{"formula": "Pb2Fe2OS2F2", "sg": "I4/mmm", "case": "-1% (001) biaxial strain", "xc": "r²SCAN", "highest spin moment of any atom [Bohr magnetons]": 3.397, "strain-induced change in total energy [meV/atom]": 1.965, "average in-plane normal stress (+ tensile, − compressive) [GPa]": -1.853}
{"formula": "MgPt6Ag", "sg": "Fm-3m", "xc": "r²SCAN", "e-ph coupling constant": 0.444, "conduction-electron mean free path at 300 K [nm]": 8.422}
{"formula": "Zr2Sn", "sg": "I4/mmm", "case": "in the Ta2Sn lattice", "xc": "r2SCAN+rVV10", "theoretical Eg [eV]": 0.00}
{"formula": "LiLu2RuO6", "sg": "P21/c", "case": "in the LiLa2RuO6 lattice", "xc": "HSE06", "average nearest-neighbor distance [Å]": 2.038, "average of the 8 shortest interatomic distances from the Lu site [Å]": 2.481}
{"formula": "ordered ZnS0.2Se0.8", "sg": "R3m", "experiment": "ZnS0.2Se0.8 (P63mc): band gap 2.84 eV (nanostructure, UV-vis absorption edge)", "xc": "sX-LDA", "theoretical direct gap Eg,dir [eV]": 2.300}
{"formula": "LaScPt2Ga2", "sg": "P-3m1", "xc": "PET-MAD-S 1.6 (machine-learned potential)", "formation energy from the elements [eV/atom]": -1.15}
{"formula": "ordered NbOI1.5Br0.5", "sg": "P1", "xc": "PBEsol", "average electron effective mass [mₑ]": 0.95}
{"formula": "CoCuAl2", "sg": "Imm2", "xc": "LDA", "atomic volume [Å3/atom]": 11.8}
{"formula": "MgZn5Se4Te2", "sg": "P3m1", "xc": "PBEsol+U", "atomic volume [Å3/atom]": 24.5}
{"formula": "TiMo3", "sg": "Immm", "xc": "LDA (VWN)", "density of states within about 0.4 eV of the Fermi energy [states/eV per atom]": 0.801}
{"formula": "RhAgCu2", "sg": "Fm-3m", "xc": "r2SCAN+D3(BJ)", "atomic volume [Å3/atom]": 13.2}
{"formula": "BaTiP2O8", "sg": "P-3m1", "xc": "PBEsol", "shear modulus (VRH average) [GPa]": 42.25, "E_VRH [GPa]": 107.4, "C11 [GPa]": 183.0, "C12 [GPa]": 105.0, "C13 [GPa]": 32.61}
{"formula": "Al3PAs2", "sg": "P63mc", "xc": "M11-L", "hole conductivity effective mass (directional harmonic mean) [mₑ]": 0.431}
{"formula": "ZrZnIn", "sg": "P63/mmc", "xc": "r2SCAN+rVV10", "formation energy from the elements [eV/atom]": -0.21}
{"formula": "Pt2AgGa", "sg": "Fmmm", "xc": "HSE06", "atomic volume [Å3/atom]": 15.3}
{"formula": "CoRhIn2O8", "sg": "P-1", "xc": "HISS", "atomic volume [Å3/atom]": 10.9}